Simulation summary

HSE12s run on tetradymite-type Sb2SeTe2, Ga(Sb), 1 in 14 finished: calculated largest gap near EF = 0.639 eV, calculated E_gap (HOMO-LUMO) = 0.639 eV; vs measured: undoped Sb2SeTe2 (R-3m): band gap 0.34 eV (296 K, optical transmission)
r2SCAN run on AuAgCs2Cl2Br4 (I4/mmm, No. 139), I(Cl), 1 in 8 finished: calculated largest gap near EF = 1.599 eV, calculated E_gap (HOMO-LUMO) = 0.654 eV
r²SCAN+rVV10 run on Ra2LuSbO6 (Fm-3m), Ba substituting for Ra, 25% Ba finished: calculated largest gap near EF = 4.189 eV, calculated E_gap (HOMO-LUMO) = 4.189 eV
HLE17 run on zinc-blende AlAs, Sn(Al), 1 in 27 finished: calculated largest gap near EF = 1.815 eV, calculated E_gap (HOMO-LUMO) = 0.000 eV; vs measured: undoped AlAs (F-43m): band gap 2.16 eV (approximate)